Computed values

According to PBE+D3(BJ), trigonal ZrSnS3Se (space group P3m1) has an average volume per atom of 22.8 Å³/atom.

According to LDA, tetragonal Zn2Cd3Sn3O8 (space group P4mm) has an average volume per atom of 15.1 Å³/atom.

According to vdW-DF-C09, rhombohedral Li2SbVO6 (space group R-3) has an average volume per atom of 9.9 Å³/atom.

At the PBE level, orthorhombic TiSi3O8 (space group Immm) shows an average volume per atom of 8.7 Å³/atom.

At the SevenNet-0+D3(BJ) (machine-learned potential) level, t-hafnium oxide shows an average volume per atom of 11.0 Å³/atom. In experiments on HfO2 (P21/c), the volume is 11.53 Å³/atom (diffraction).

According to PET-MAD-S 1.6 (machine-learned potential), CaCH2O3Cl (space group C2/m) (+2% biaxial strain in the (001) plane) has an average volume per atom of 12.2 Å³/atom. Experimentally, unstrained CaCH2O3Cl (C2/m) has a volume of 11.88 Å³/atom (diffraction).

According to MACE-MPA-0 (machine-learned potential), 27R-silicon carbide (-1.2% biaxial strain in the (0001) plane) has an average volume per atom of 10.4 Å³/atom. As measured, unstrained SiC (27-layer polytype, R3m) has a volume of 10.34 Å³/atom (diffraction).

According to PBE, In3V3N8 (space group Pm) (+3.6% biaxial strain in the (001) plane) has an average volume per atom of 15.3 Å³/atom.

At the PBEsol level, La2NiCdSb4 (space group P-4m2) shows an average volume per atom of 25.0 Å³/atom.

According to r2SCAN, tetragonal barium ditelluride (BaTe2) (space group I4/mcm) (-1% biaxial strain in the (001) plane) has an average volume per atom of 39.0 Å³/atom.

According to PET-OMAD-S (machine-learned potential), rhombohedral Ti3HfCN3 (space group R3m) (+3% biaxial strain in the (0001) plane) has an average volume per atom of 10.4 Å³/atom.

At the r2SCAN+D4 level, Al4As3Sb (space group Cm) shows an average volume per atom of 24.2 Å³/atom.

According to PBEsol, GaAl3N4 (space group P-43m) (-1% biaxial strain in the (001) plane) has an average volume per atom of 10.6 Å³/atom.

According to GFN1-xTB (tight binding), Ga4P2AsSb (space group I-4) (-0.8% biaxial strain in the (110) plane) has an average volume per atom of 24.0 Å³/atom.

At the SevenNet-l3i5 (machine-learned potential) level, B2 AuLu shows an average volume per atom of 22.1 Å³/atom. When it is measured, the volume is 21.35 Å³/atom (diffraction).

At the r2SCAN level, trigonal CaMg2Bi2 (space group P-3m1) (+1.5% uniaxial strain along [0001]) shows an average volume per atom of 30.4 Å³/atom. Experiment gives unstrained CaMg2Bi2 (P-3m1) a volume of 29.76 Å³/atom (diffraction).

According to SevenNet-0 (machine-learned potential), orthorhombic Ca2SrTi3O9 (space group Amm2) has an average volume per atom of 12.0 Å³/atom.

At the EAM (force field) level, trigonal FePtNi4 (space group P3m1) (-0.5% biaxial strain in the (0001) plane) shows an average volume per atom of 11.5 Å³/atom.

At the SevenNet-l3i5 (machine-learned potential) level, rhombohedral Zr3Si3N8 (space group R3) shows an average volume per atom of 11.9 Å³/atom.

At the PBE+D3(BJ) level, W4S3Se5 (space group P3m1) shows an average volume per atom of 18.9 Å³/atom.

At the PBEsol level, CdZnSSe (space group Pmm2) (+2% biaxial strain in the (010) plane) shows an average volume per atom of 23.9 Å³/atom.

At the MACE-MPA-0+D3(BJ) (machine-learned potential) level, YSc4N5 (space group R-3m) (+1% uniaxial strain along [0001]) shows an average volume per atom of 11.9 Å³/atom.

At the PBEsol level, tetragonal Lu2NbVO8 (space group I-4) shows an average volume per atom of 11.5 Å³/atom.

According to PBE, monoclinic MnPbS2 (space group C2/m) has an average volume per atom of 21.7 Å³/atom.

At the PBEsol level, cubic Zn2Si (space group Fd-3m) shows an average volume per atom of 15.2 Å³/atom.

According to SCAN, CaCl2 (space group P42/mnm) (at 6 GPa) has an average volume per atom of 24.9 Å³/atom. Experimentally, CaCl2 (Pnnm) at ambient pressure has a volume of 28.09 Å³/atom (diffraction).

According to PET-OMat-S (machine-learned potential), Al4PAs3 (space group P-43m) has an average volume per atom of 22.8 Å³/atom.

At the PET-MAD-S 1.6 (machine-learned potential) level, orthorhombic Nb3Mo3Al2 (space group Pmm2) (-0.8% uniaxial strain along [100]) shows an average volume per atom of 16.2 Å³/atom.

At the r2SCAN level, monoclinic Zr2Ti3N5 (space group C2/m) (+2% uniaxial strain along [001]) shows an average volume per atom of 10.7 Å³/atom.

According to PBEsol, gamma-Nb4N3 has an average volume per atom of 11.7 Å³/atom.

At the PBEsol level, LaScO3 (space group P-3m1) shows an average volume per atom of 13.4 Å³/atom. Experimentally, LaScO3 (Pnma) has a volume of 13.31 Å³/atom (diffraction).

According to PET-OMAD-S+D3(BJ) (machine-learned potential), KNaGeAs2 (space group Ima2) (-1.5% biaxial strain in the (001) plane) has an average volume per atom of 25.5 Å³/atom.